Computed values

compound, symmetry, case, functional, remark, result, measured
Ag3Ti2, I4/mmm, -, revTPSS, -, mean density of states in a window of roughly ±0.2 eV centred on EF 0.795 states/eV per atom; DOS spin polarization near EF 4.87 %; maximum local spin moment 0.728 μB, -
NbW, Amm2, "+1.6% uniaxial strain along [001], other dimensions held", optB88-vdW, -, mean density of states in a window of roughly ±0.2 eV centred on EF 0.631 states/eV per atom, -
CuGe2S3, P-3m1, -, DFT (LDA), -, mean density of states in a window of roughly ±0.2 eV centred on EF 0.382 states/eV per atom, -
Pb2Pd2Sr, P4/nmm, -, DFT-r2SCAN, -, mean density of states in a window of roughly ±0.2 eV centred on EF 0.527 states/eV per atom, -
AgAuPd2Zn, Cmcm, -, DFT-HSE06, -, mean density of states in a window of roughly ±0.2 eV centred on EF 0.228 states/eV per atom, -
BaCdPt, P4/nmm, +2.4% biaxial strain in the (001) plane, DFT-HSE06, -, mean density of states in a window of roughly ±0.2 eV centred on EF 0.208 states/eV per atom, -
Co3Ga, Pm-3m, "+2% biaxial strain in the (001) plane, other dimensions held", PBEsol+SOC, -, mean density of states in a window of roughly ±0.2 eV centred on EF 1.657 states/eV per atom; maximum local spin moment 1.407 μB; maximum magnitude of the site-projected orbital moment 0.112 μB, -
HfZr2NiSi4, Pm, "-2.25% biaxial strain in the (010) plane, other dimensions held", DFT-r2SCAN, -, mean density of states in a window of roughly ±0.2 eV centred on EF 0.464 states/eV per atom; strain energy Es 14.95 meV/atom; mean in-plane stress σ∥ (positive = tensile) -6.783 GPa, -
ordered Zr0.5Ti0.5Ir3, Fm-3m, -, revTPSS, -, mean density of states in a window of roughly ±0.2 eV centred on EF 0.729 states/eV per atom, -
In2GaS, Cmcm, -1% biaxial strain in the (010) plane, SCAN+rVV10, -, mean density of states in a window of roughly ±0.2 eV centred on EF 0.346 states/eV per atom, -
Mg2Ti5, C2/m, +0.75% uniaxial strain along [010], DFT-PBEsol, -, mean density of states in a window of roughly ±0.2 eV centred on EF 1.288 states/eV per atom; strain energy Es 0.073 meV/atom; stress along the uniaxial loading direction (positive for tension) 0.441 GPa, -
CoMn5Ni, R3m, -, DFT-HSE06, -, mean density of states in a window of roughly ±0.2 eV centred on EF 0.790 states/eV per atom, -
Nb7Sn, I4/mmm, -, DFT-r2SCAN, -, mean density of states in a window of roughly ±0.2 eV centred on EF 1.137 states/eV per atom, -
OZr3, R-3c, +1.5% uniaxial strain along [11-20], r²SCAN+SOC, -, mean density of states in a window of roughly ±0.2 eV centred on EF 0.390 states/eV per atom; strain energy Es 1.820 meV/atom; stress along the uniaxial loading direction (positive for tension) 2.188 GPa, -
Mn4CoPtNi4, P4/m, -, r²SCAN+rVV10, not the ground state; doubtful: it relaxed to a cell whose proportions differ from the given one's by over 8%, mean density of states in a window of roughly ±0.2 eV centred on EF 0.485 states/eV per atom; DOS spin polarization near EF -43.08 %; maximum local spin moment 3.766 μB; orbital part of the moment on the most strongly magnetic element 0.011 μB, -
CoPd, P3m1, -, DFT-r2SCAN, -, mean density of states in a window of roughly ±0.2 eV centred on EF 0.754 states/eV per atom; average vF 4.020 10⁵ m/s; DOS spin polarization near EF -64.93 %; maximum local spin moment 2.113 μB, "CoPd (alloy, Fm-3m): ordered moment 2 μB (for Co, neutron diffuse scattering)"